First-principles data

antifluorite K2ReCl6 (space group Fm-3m), +1.5% uniaxial strain along [001]; DFT-PBEsol (remark: not the ground state); maximum site-projected spin moment 2.293 μB; strain energy per atom 0.231 meV/atom; σ_uniaxial (tensile > 0) 0.251 GPa; vs measured: unstrained K2ReCl6 (Fm-3m): ordered moment 2.7 μB (for Re, neutron diffraction)
Hg2Mn2MgTe5 (space group #8), FM state; DFT-HSE06; maximum site-projected spin moment 4.508 μB
NdRbS2 (space group #166), [0001]–[11-20] shear strain: +4.5%; DFT-HSE06; maximum site-projected spin moment 2.852 μB
V4O9 (space group #62), +1.5% [010] uniaxial strain; DFT-HSE06; maximum site-projected spin moment 0.825 μB
MnB2GeO6 (space group #148), AFM stacking of FM (10-11) layers; DFT-PBEsol; maximum site-projected spin moment 4.356 μB; total energy relative to the ferromagnetically initialized calculation -4.93 meV per Mn atom
Sr2YRuO6 (space group P4/mmm); DFT-PBEsol; maximum site-projected spin moment 1.611 μB; vs measured: Sr2YRuO6 (P21/c): ordered moment 1.85 μB (for Ru, at a low temperature)
Al4Ir3Co2 (space group #47), ↑↑ spin arrangement; DFT-PBEsol; maximum site-projected spin moment 1.680 μB; D(E) averaged from about 0.4 eV below to about 0.4 eV above E_F 0.721 states/eV per atom; spin polarisation in the vicinity of the Fermi level -55.83 %
MnTiO3 (space group #161); DFT-PBEsol; maximum site-projected spin moment 4.067 μB; vs measured: ordered moment 3.9 μB (for Mn, at 2 K, by neutron diffraction)